Computed values

[r2SCAN+rVV10] monoclinic Bi(IO3)(SeO3) (P2_1/c), window: 700 1400: position of the strongest Raman peak between 700 and 1400 cm⁻¹ = 775 cm-1, Raman scattering efficiency of the strongest peak in the 700–1400 cm⁻¹ range = 627.3 10⁻⁹ per cm and steradian, total Raman efficiency S_tot in the 700–1400 cm⁻¹ window without LO lines = 1332.8 10⁻⁹ per cm and steradian, Raman area ratio A_peak/A_total (strongest peak within 700–1400 cm⁻¹ over full spectrum) = 19 %, frequency of the highest optical mode at q = 0 neglecting LO–TO splitting = 832 cm-1
[r2SCAN] cubic ZrV2O7 (Pa-3), window: 700 1400: position of the strongest Raman peak between 700 and 1400 cm⁻¹ = 795 cm-1, Raman scattering efficiency of the strongest peak in the 700–1400 cm⁻¹ range = 933.3 10⁻⁹ per cm and steradian, total Raman efficiency S_tot in the 700–1400 cm⁻¹ window without LO lines = 1374.0 10⁻⁹ per cm and steradian, Raman area ratio A_peak/A_total (strongest peak within 700–1400 cm⁻¹ over full spectrum) = 52 %, frequency of the highest optical mode at q = 0 neglecting LO–TO splitting = 1046 cm-1 [experimental value: highest zone-centre phonon = 1023 cm⁻¹ (powder, 295 K, Raman)]